Computed values

Task: estimate the GGA-PBEsol result for Ge11Sn (Cm) (remark: doubtful: it includes the strain energy of another functional's geometry).
Answer: formation enthalpy 0.02 eV/atom

Task: estimate the LDA result for InGa$_{2}$P$_{3}$ (No. 36).
Answer: calculated band gap E$_{g}$ 0.86 eV

Q: What does PBE+D3 give for w-InN ((10$\bar{1}$0)-plane biaxial strain: +2%)?
A: The atomic volume is 16.1 Å³ per atom.
When unstrained InN (P63mc) is measured, the volume is 15.39 Å³/atom (diffraction).

Q: What does GGA-PBEsol give for Na2BaNBr (P4/mmm) (on the lattice of Na2BaNI)?
A: The stiffness matrix element C33 is 73.58 GPa and the stiffness matrix element C44 is 16.79 GPa.